Simulation summary

Crystal  Space group  Functional  Volume [Å³ per atom]  measured
Mn₂FeGa  Imm2, orthorhombic  r2SCAN meta-GGA  13.0  -
Cu₂Au₇  P6̄2m, hexagonal  r2SCAN meta-GGA  16.4  -
MgInSn  I4mm, tetragonal  r2SCAN meta-GGA  24.5  -
InGaSn₆  P4/mmm, tetragonal  r2SCAN meta-GGA  26.1  -
Ta₄Mo₃  R3̄m, rhombohedral  r2SCAN meta-GGA  16.8  -
anglesite (lead(II) sulfate)  -  r2SCAN meta-GGA  13.3  -
Ag₃GeF₆  Pnnm, orthorhombic  r2SCAN meta-GGA  13.7  -
C₆H₅IO  P2₁/c, monoclinic  r2SCAN+rVV10  11.2  volume = 11.74 Å³/atom (300 K, diffraction)
Ta₃WMn₂  P4/mmm, tetragonal  r2SCAN meta-GGA  15.1  -
Nb₂Ni₂Pd  P4/mbm, tetragonal  r2SCAN meta-GGA  14.4  -
cubic K3Bi  Fm-3m  r2SCAN+rVV10  38.8  K3Bi (P63/mmc): volume = 45.17 Å³/atom (diffraction)
TlCdGeBr₅  C2/c, monoclinic  r2SCAN+rVV10  33.0  -
Ag5Zn4Sn  P4/mmm  r2SCAN meta-GGA  16.9  -
Ca₂Pt₃Si  R3̄m, rhombohedral  r2SCAN meta-GGA  17.9  -
Ir₂GeSi  P2₁/c, monoclinic  r2SCAN meta-GGA  14.8  -
Ti3Cu4Ga2  C2/m  r2SCAN meta-GGA  13.9  -